Task: estimate the rVV10 result for trigonal GeIn₃SbSe₇ (space group P3m1).
Answer: crystallographic density Dx 5.709 g/cc, average nearest-neighbor distance 2.792 angstrom, length of lattice vector a 4.077 angstrom, c lattice constant 22.06 angstrom and average nearest-neighbor distance at the 6-coordinate In site 2.862 angstrom

Task: estimate the DFT (r2SCAN) result for tetragonal magnesium lanthanum yttrium oxide MgLaYO₄ (space group I4mm).
Answer: theoretical band gap 3.26 eV

Q: What does LAK give for a free-standing 2D crystal of InSbSeTe₂ (remark: doubtful)?
A: The conduction band minimum below the vacuum level is 4.75 eV.

Task: estimate the DFT-PBE result for ScAlN2 (space group P3m1) (-1.5% biaxial strain in the (0001) plane).
Answer: lowest optical phonon frequency at Γ (imaginary shown as negative) 191.0 1/cm and relative permittivity εr (electronic contribution, averaged over directions) 5.839

Q: What does DFT-PBEsol give for orthorhombic ordered Ni₂Ge₀.₅Si₀.₅ (space group Pmc2₁) (-0.8% equibiaxial strain in (100))?
A: The length of lattice vector a is 3.771 angstrom, the b-axis lattice constant is 7.051 angstrom, the c lattice constant is 4.944 angstrom, the crystallographic density Dx is 8.475 g/cc, the average nearest-neighbor distance is 2.317 angstrom and the minimum first-shell distance around Si is 2.270 angstrom.

Task: estimate the DFT-PBE result for hexagonal C₂SiTa (space group P6₃mc) (+2.25% equibiaxial strain in (0001)).
Answer: atomic volume 12.8 Å³/atom

Task: estimate the MACE-MPA-0 (machine-learned potential) result for trigonal Ge₃PbSi₂ (space group P3m1) (+2.25% biaxial strain in (0001), no Poisson relaxation).
Answer: strain energy Es 9.421 meV/atom and direction-averaged in-plane stress σip (positive for tension) 2.543 GPa

Task: estimate the PET-OMat-S (machine-learned potential) result for hcp Cu (-1.2% equibiaxial strain in (112̄0)) (remark: without LO-TO splitting).
Answer: top zone-centre optical mode 257 1/cm

Task: estimate the PBEsol0 result for tetragonal barium titanium tin oxide Ba₂TiSnO₆ (space group P4/mmm) (+3% biaxial strain in (001), no Poisson relaxation).
Answer: theoretical Eg (direct) 3.837 eV

Task: estimate the DFT (LDA) result for monoclinic CSi₃ (space group Cm).
Answer: DOS within ~0.4 eV of EF 0.225 states/eV per atom

Q: What does DFT-PBE give for orthorhombic MnO₄P (space group Cmcm) (+2% equibiaxial strain in (001))?
A: The DOS within ~0.4 eV of EF is 0.138 states/eV per atom, the near-EF spin polarization is 99.92 %, the max. atomic spin moment ms is 3.682 μB, the strain energy Es is 5.807 meV/atom and the direction-averaged in-plane stress σip (positive for tension) is 4.422 GPa.

Task: estimate the hybrid DFT (HSE06) result for rhombohedral manganese chromium oxide Mn₃Cr₃O₈ (space group R3̄m) (remark: not the ground state).
Answer: magnetic moment per atom 1.64 μB per atom

Q: What does PBE+D3(BJ) give for trigonal Au-Cu-Ga compound AuCu₉Ga₂ (space group P3m1) (+1.6% biaxial strain in (0001), no Poisson relaxation) (remark: doubtful)?
A: The DOS within ~0.4 eV of EF is 0.326 states/eV per atom.

Q: What does HSE06@PBE give for SnSi3Ge4 (space group P-4m2) (+1.6% uniaxial strain along [001], other dimensions held)?
A: The theoretical band gap is 0.77 eV.

Q: What does DFT (r2SCAN) give for cubic ordered LiBr₀.₇₅Cl₀.₂₅ (space group Pm3̄m)?
A: The mh* (harmonic average over directions) is 0.969 m_0.

Task: estimate the vdW-DF-C09 result for Ni3Ag2Cu3In4 (space group P3m1).
Answer: DOS within ~0.4 eV of EF 0.451 states/eV per atom

Q: What does PET-OMat-S (machine-learned potential) give for rhombohedral In₄NPSb₂ (space group R3m)?
A: The B0 is 45 GPa.

Q: What does MACE-MPA-0 (machine-learned potential) give for rhombohedral ordered Ga₀.₈In₀.₂N (space group R3̄m) (remark: without LO-TO splitting)?
A: The top zone-centre optical mode is 572 1/cm.

Q: What does DFT (r2SCAN) give for monoclinic AlB₃N₄ (space group C2/m) (remark: doubtful: it includes the strain energy of another functional's geometry)?
A: The heat of formation is -1.06 eV per atom.

Task: estimate the PBE+D3(BJ) result for rhombohedral GaSbSe₂Te (space group R3m).
Answer: atomic volume 25.6 Å³/atom

Q: What does DFT-PBE give for rhombohedral As₄GaSb₃ (space group R3m) (remark: without LO-TO splitting)?
A: The top zone-centre optical mode is 272 1/cm.

Task: estimate the DFT-PBE result for hexagonal La-Co-Ni-In compound LaCo₃Ni₂In (space group P6₃/mmc).
Answer: max. atomic spin moment ms 1.400 μB

Q: What does DFT-PBEsol give for CsPbCl3 (space group R3m) (+1% biaxial strain in the (0001) plane)?
A: The atomic volume is 35.5 Å³/atom.
As measured, unstrained CsPbCl3 (Pm-3m) has a volume of 35.22 Å³/atom (diffraction).

Q: What does rev-vdW-DF2 give for 2H-Te₂W?
A: The effective mass of electrons is 0.46 m_0.

Task: estimate the DFT (r2SCAN) result for tetragonal cobalt arsenide Co₂As (space group P4/nmm).
Answer: magnetic moment per atom 0.45 μB per atom

Task: estimate the MACE-MPA-0 (machine-learned potential) result for MgZnO2 (space group R3m).
Answer: heat of formation -2.16 eV per atom

Q: What does rev-vdW-DF2 give for hexagonal titanium molybdenum telluride TiMoTe₄ (space group P6̄m2) (uniaxially strained by +2% along [11̄00], zero transverse strain)?
A: The average nearest-neighbor distance is 2.762 angstrom, the minimum first-shell distance around Ti is 2.773 angstrom and the longest Ti–neighbour distance in the first coordination sphere is 2.776 angstrom.

Task: estimate the DFT-PBE result for rhombohedral BiLuPY (space group R3m).
Answer: heat of formation -1.18 eV per atom

Task: estimate the PBE0@PBE result for tetragonal zirconium tin sulfide ZrSnS₄ (space group I4̄).
Answer: theoretical Eg (direct) 3.354 eV

Task: estimate the DFT-PBEsol result for cubic barium calcium titanium oxide BaCaTi₂O₆ (space group Fm3̄m).
Answer: Poisson's ratio from the Hill-averaged bulk and shear moduli 0.241, polycrystalline longitudinal sound velocity 8.142 km/s, transverse wave speed cT in a polycrystalline solid 4.755 km/s and θD from the mean sound velocity 684.9 K

Q: What does DFT-PBE give for tetragonal strontium lead niobium oxide Sr₂PbNbO₆ (space group I4/m)?
A: The DOS within ~0.2 eV of EF is 0.217 states/eV per atom and the energy difference ΔE with respect to the P4/mmm phase is -112.0 meV/atom.

Q: What does DFT-PBEsol give for CsCl-type AuMn (-1.5% equibiaxial strain in (111))?
A: The DOS within ~0.4 eV of EF is 0.582 states/eV per atom and the max. atomic spin moment ms is 3.785 μB.
When unstrained AuMn (CsCl type, tetragonally distorted at room temperature, P4/mmm) is measured, the ordered moment is 4.6 μB (for Mn, extrapolated to 0 K).